DFT results

Task: estimate the PET-MAD-S 1.6 (machine-learned potential) result for thallium cadmium zinc fluoride (Tl2CdZnF6) in P4/mmm, no. 123.
Answer: average volume per atom 16 Å3/atom

Task: estimate the PBEsol+D3(BJ) result for ordered Sr0.25Ca0.75O in Pm-3m, no. 221.
Answer: average volume per atom 14 Å3/atom

Q: What does MS-B86bl give for CoMn in Pm-3m?
A: The average volume per atom is 11 Å3/atom.

Q: What does rVV10 give for Au3Ga3SSe5 in Cm?
A: The average volume per atom is 26 Å3/atom.

Q: What does PET-MAD-S 1.6 (machine-learned potential) give for V2O in P-3m1?
A: The average volume per atom is 10 Å3/atom.

Q: What does DFT (PBEsol) give for Ag3TaS2Te2 in C2?
A: The average volume per atom is 26 Å3/atom.

Task: estimate the PET-OMAD-S (machine-learned potential) result for strontium tin sulfide (SrSnS2) in P2_1/m, no. 11.
Answer: average volume per atom 25 Å3/atom

Task: estimate the MS1 result for MgScYAl intermetallic in F-43m, no. 216.
Answer: average volume per atom 23 Å3/atom

Q: What does DFT (PBEsol) give for ordered HgS0.6Te0.4 in Imm2, no. 44?
A: The average volume per atom is 29 Å3/atom.

Task: estimate the PET-OMAD-S (machine-learned potential) result for ReIr5 in Cmmm.
Answer: average volume per atom 14 Å3/atom

Q: What does CHGNet 0.3.0 (machine-learned potential) give for Heusler ScCu2In?
A: The average volume per atom is 16 Å3/atom.
When it is measured, the volume is 16.09 Å³/atom (diffraction).

Q: What does r2SCAN+SOC give for zinc tin antimonide in I-42d, no. 122 ((110) biaxial strain, ε = -0.75%)?
A: The average volume per atom is 31 Å3/atom.